Computed values

Ga2AlB2P5 (R3m), +2% uniaxial strain along [0001], other dimensions held
functional: SCAN
calculated band gap: 0.98 eV

FeNi$_3$V$_2$ (No. 123)
functional: r2SCAN
density of states within about 0.2 eV of the Fermi level: 0.719 states/eV per atom
spin polarisation near the Fermi level: -1.81 %
largest spin moment on one atom: 2.954 μB

Bi$_2$FeO$_6$Pb (No. 146), R3 ordering, 42% unlike pairs
functional: r2SCAN
net magnetic moment: 0.40 μB per atom

CuCNSe (P63mc)
functional: TPSSh
onset of strong absorption (10 per μm): 4.010 eV
reflectance at 589 nm: 14.59 %
refractive index at 589 nm: 2.236
extinction coefficient at 589 nm: 0.000
refractive index at 193 nm: 1.549
extinction coefficient at 193 nm: 1.052

HgPb$_3$Te$_4$ (No. 166)
functional: GFN1-xTB (tight binding)
volume: 29.4 Å³ per atom

CoCu3Al6 (P3m1), -1.5% uniaxial strain along [1-100]
functional: EAM (force field)
energy relative to the unstrained cell: 0.345 meV/atom
uniaxial stress, positive in tension: -0.550 GPa

CaHLi$_2$P (No. 63)
functional: r2SCAN
mean electron effective mass: 1.04 electron masses

CrI3 (Pm-3m)
functional: r2SCAN
density of states within about 0.2 eV of the Fermi level: 1.162 states/eV per atom
mean Fermi velocity: 2.126 10⁵ m/s
spin polarisation near the Fermi level: 84.56 %
largest spin moment on one atom: 4.002 μB
experiment: CrI3 (R-3): ordered moment 3 μB (for Cr, 4 K, neutron powder diffraction)

BaBiBrCa (No. 166), uniaxial strain ∥ [1$\bar{1}$00]: -1.5%
functional: HSE06
calculated band gap: 2.42 eV

rutile MoO2 (P42/mnm)
functional: PBEsol+SOC
remark: doubtful: the cells may differ in a second way, such as a distortion that only some of them made, so their differences needn't come from the stated change
density of states within about 0.2 eV of the Fermi level: 0.427 states/eV per atom
largest spin moment on one atom: 1.733 μB

Fe$_{13}$Ge$_3$ (No. 221), uniaxial strain ∥ [111]: +3%
functional: PBEsol
net magnetic moment: 1.58 μB per atom

Hf3SnO8 (R-3m)
functional: PBEsol
volume: 10.7 Å³ per atom

Al$_3$Cr$_4$Nb (No. 123)
functional: r2SCAN
bulk modulus: 133 GPa

AlCaGe (No. 187), at the lattice parameters of BaAlGe
functional: PET-OMAD-S (machine-learned potential)
remark: without LO-TO splitting
highest zone-center phonon frequency: 334 cm⁻¹

SSnTe (No. 10)
functional: LDA (VWN)
density of states within about 0.2 eV of the Fermi level: 0.222 states/eV per atom

AgCuIn2 (P-6m2)
functional: r2SCAN
density: 8.673 g/cm³
mean distance to the nearest neighbour: 2.797 Å
lattice constant a: 3.185 Å
lattice constant c: 8.738 Å
mean distance from the Ag site to its 12 nearest neighbours: 3.081 Å

OVZr$_3$ (No. 63), FM
functional: HSE06
net magnetic moment: 0.52 μB per atom

Fe$_4$MgTi$_3$ (No. 166)
functional: EAM (force field)
lowest optical phonon at the zone centre (negative if imaginary): 124.1 cm⁻¹

Cd$_2$CuV (No. 123), at the lattice parameters of VCuGa$_2$
functional: N12
net magnetic moment: 0.23 μB per atom

GeIn$_2$SnTe$_4$ (No. 2), ordered P2/m structure
functional: TM
density of states within about 0.4 eV of the Fermi level: 0.390 states/eV per atom

α-silver antimony disulfide (No. 15), under biaxial strain of -1.2% in the (100) plane
functional: r2SCAN
calculated smallest direct gap: 1.763 eV
experiment: unstrained AgSbS2 (miargyrite, C2/c): band gap 1.7 eV

Br$_5$Ca$_4$Sb (No. 12), uniaxial strain ∥ [010]: +1.5%
functional: HSE06
calculated band gap: 2.28 eV

HgGaCl4 (P-1), at 2 GPa
functional: PBEsol+D3(BJ)
volume: 21.8 Å³ per atom

Cu2Al3 (P-3m1)
functional: vdW-DF-cx
density of states within about 0.2 eV of the Fermi level: 0.283 states/eV per atom

C$_4$HfSiTa$_2$ (No. 156)
functional: r²SCAN-L
density of states within about 0.2 eV of the Fermi level: 0.540 states/eV per atom

Fe$_2$In$_3$ (No. 164), under biaxial strain of +2% in the (0001) plane, other dimensions fixed
functional: PBEsol+SOC
net magnetic moment: 0.87 μB per atom

LiF2H (R-3m)
functional: PET-MAD-S 1.6 (machine-learned potential)
volume: 8.3 Å³ per atom

Cd$_2$Pb$_2$S$_3$Se (No. 160)
functional: r2SCAN
remark: doubtful: it includes the strain energy of another functional's geometry
formation energy: -0.66 eV per atom

magnesium indium selenide (No. 82)
functional: r2SCAN
elastic constant C33: 45.34 GPa
elastic constant C44: 23.58 GPa
Poisson's ratio (Hill average): 0.276
longitudinal speed of sound in a polycrystal: 3.309 km/s
transverse speed of sound in a polycrystal: 1.842 km/s
elastic Debye temperature: 199.1 K

Cd$_5$SSe$_5$Zn (No. 156), under biaxial strain of -3% in the (0001) plane
functional: SevenNet-0 (machine-learned potential)
energy relative to the unstrained cell: 11.65 meV/atom
mean in-plane stress, positive in tension: -2.170 GPa

GeNb (No. 71), uniaxial strain ∥ [100]: -1.5%
functional: PET-MAD-S 1.6 (machine-learned potential)
volume: 17.3 Å³ per atom

CGeSi$_4$Sn$_2$ (No. 1), Cm ordering, 100% unlike pairs
functional: HISS
density of states within about 0.4 eV of the Fermi level: 0.120 states/eV per atom